Computed values

In₃B₂P₂Sb₃ (R3m, No. 160) was studied in optB88-vdW (remark: doubtful: it includes the strain energy of another functional's geometry), where its formation energy from the elements equals 0.38 eV per atom.
Within rev-vdW-DF2, 2H-WSe2 (P63/mmc) (-1.5% uniaxial strain along [11-20]) is found to have a strain energy E_s of 2.828 meV/atom and a σ_uniaxial (tensile > 0) of -2.920 GPa.
ScHfRuFe (F-43m) was studied in AM05, where its mean atomic volume equals 15.4 Å3/atom.
monoclinic InNbO₄ (at 4 GPa) was studied in HSE06+BSE, where its E_b (lowest direct exciton) equals 0.545 eV, its excitation energy of the lowest-lying bright excitonic state equals 4.602 eV and its n_BSE(589 nm) equals 2.296.
Within r2SCAN, Cs₂NaIrCl₆ (Fm3̄m, No. 225) (-0.8% uniaxial strain along [110]) is found to have a mean atomic volume of 27.3 Å3/atom.
MnCoPtNi (Pmmm) (+1.5% biaxial strain in the (001) plane, other dimensions held) was studied in HSE06 (remark: without LO-TO splitting), where its maximum zone-center phonon frequency (no LO-TO splitting) equals 238 cm-1.
Within PBEsol, Ba2SrNP (P4/mmm) is found to have a lowest zone-center optical phonon frequency (negative if imaginary) of -121.6 cm-1.
Within PBEsol, Ca2AlBiO6 (R3) (remark: doubtful) is found to have a hole effective mass m_h* harmonically averaged over directions of 3.090 m₀.
Within HSE06, Sr₂Li₂AsPO₈ (Amm2, No. 38) is found to have a calculated minimum vertical band gap of 5.637 eV.
RbKAgRhH₆ (P3m1, No. 156) was studied in r2SCAN, where its crystal density equals 3.608 g cm⁻³, its mean distance to the closest neighbouring atom equals 1.967 Å, its cell length a equals 5.847 Å, its c-axis lattice parameter equals 5.307 Å and its average Ag-site bond length (6 nearest neighbors) equals 2.187 Å.
Within PBEsol, NaC₂N₂Br (C2/m, No. 12) (remark: doubtful) is found to have a CBM effective mass of 1.03 m₀.
PtPd2Zn (Pmmm) was studied in HISS (remark: doubtful: it relaxed to a cell whose proportions differ from the given one's by over 8%), where its mean atomic volume equals 14.6 Å3/atom.
Within WC, TiIrCoAl (F4̄3m, No. 216) is found to have a formation energy from the elements of -0.81 eV per atom.
Measurements on ZnTe (P63mc) find a band gap of 2.3 eV (nanostructure, micro-photoluminescence of single nanowires at room temperature). wurtzite ZnTe (P6₃mc, No. 186) (+1.2% shear strain between [11-20] and [0001]) was studied in DSH, where its calculated minimum vertical band gap equals 2.524 eV.
Ba2InO3Cl (P4/nmm) was studied in LC-ωPBE, where its calculated minimum vertical band gap equals 9.501 eV.
Within r²SCAN+rVV10, CdMgZn₃S₂Te₃ (Cm, No. 8) is found to have a mean atomic volume of 26.3 Å3/atom.
CdCoNiPb (F-43m) (on the lattice of CdRhNiPb) was studied in PBEsol (remark: without LO-TO splitting), where its maximum zone-center phonon frequency (no LO-TO splitting) equals 153 cm-1.
Sr₂AuO₂Br (R3̄m, No. 166) (on the lattice of Ba2AuO2Br) was studied in BEEF-vdW, where its calculated bandgap energy equals 2.63 eV.
Within HSE06, CdZn₄Te₅ (P3m1, No. 156) (-2% biaxial strain in the (0001) plane) is found to have a calculated minimum vertical band gap of 1.789 eV.
In the lab, unstrained MgGeO3 (Pbca) shows an optical gap of 5.68 eV (polycrystal, 295 K, diffuse reflectance). Within HSE06, post-perovskite MgGeO₃ (+1% biaxial strain in the (100) plane, other dimensions held) is found to have a calculated bandgap energy of 4.56 eV.
SrPdCu2 (R-3m) was studied in LDA+SOC, where its average Fermi velocity equals 6.408 10⁵ m/s.
Mn₂IrIn (F4̄3m, No. 216) was studied in r²SCAN+rVV10 (remark: not the ground state), where its formation energy from the elements equals -0.26 eV per atom.
Within WC, CsLiMnTe₂ (I4̄m2, No. 119) (+1.6% biaxial strain in the (001) plane) (remark: not the ground state) is found to have a maximum spin magnetic moment on a single atom of 4.353 μB.
ScCuOTe (P4/nmm, No. 129) was studied in r2SCAN, where its hole effective mass m_h* harmonically averaged over directions equals 0.430 m₀.